Computed values

Within r2SCAN+rVV10, CdI2-type vanadium ditelluride is found to have a magnetic moment of 0.44 Bohr magnetons per atom.
Within DFT-LDA, TaCo2 (Fd-3m) is found to have a magnetic moment of 0.04 Bohr magnetons per atom.
Within HISS, Mn3Si (trimanganese silicide) (Pm-3n) (at 6 GPa) is found to have a magnetic moment of 3.03 Bohr magnetons per atom.
Cr5 Cu1 Se8 (F-43m) (-2.4% biaxial strain in the (001) plane) was studied in r2SCAN-L, where its magnetic moment equals 1.07 Bohr magnetons per atom.
Co1 Pt7 (I4/mmm) (on the lattice of Rh7Co) was studied in r2SCAN meta-GGA, where its magnetic moment equals 0.00 Bohr magnetons per atom.
Ca1 Fe1 Sn1 (P4/nmm) was studied in r2SCAN meta-GGA, where its magnetic moment equals 0.98 Bohr magnetons per atom.
Within WC, Fe7 Ni1 (Cmmm) is found to have a magnetic moment of 1.94 Bohr magnetons per atom.
Within HSE06+D3(BJ), V2Pt2S6TeSe (P1) (spins alternating (001) planes) is found to have a magnetic moment of 0.00 Bohr magnetons per atom.
FeIr3 (Pm-3m) (+1.5% biaxial strain in the (111) plane) was studied in BEEF-vdW, where its magnetic moment equals 0.00 Bohr magnetons per atom.
Gd2Mo2O7 (C2/m) was studied in r2SCAN meta-GGA, where its magnetic moment equals 1.27 Bohr magnetons per atom. In experiments on Gd2Mo2O7 (cubic pyrochlore, Fd-3m), the saturation moment per atom is 1.436 μB (powder, 2.5 K, magnetisation).
Li2 Mn2 O6 Sn1 (Cmce) was studied in r2SCAN meta-GGA, where its magnetic moment equals 0.00 Bohr magnetons per atom.
IrCo2NiAl4 (R-3m) was studied in PBEsol+SOC, where its magnetic moment equals 0.17 Bohr magnetons per atom.
Within GGA-PBEsol, Ga1 Ni1 Pt1 Rh1 (F-43m) (+2.25% biaxial strain in the (110) plane, other dimensions held) is found to have a magnetic moment of 0.23 Bohr magnetons per atom.
Mn2 Pd3 (I4/mmm) (spins parallel) was studied in DFT-LDA, where its magnetic moment equals 1.76 Bohr magnetons per atom.
Within HSE06 hybrid DFT, Cr1 Li1 Te2 (P-3m1) (spins up-up-down) is found to have a magnetic moment of 0.25 Bohr magnetons per atom.
Within GGA-PBEsol, Co4 Hf1 Sc3 (Pmmm) (spins ferromagnetic) is found to have a magnetic moment of 0.16 Bohr magnetons per atom.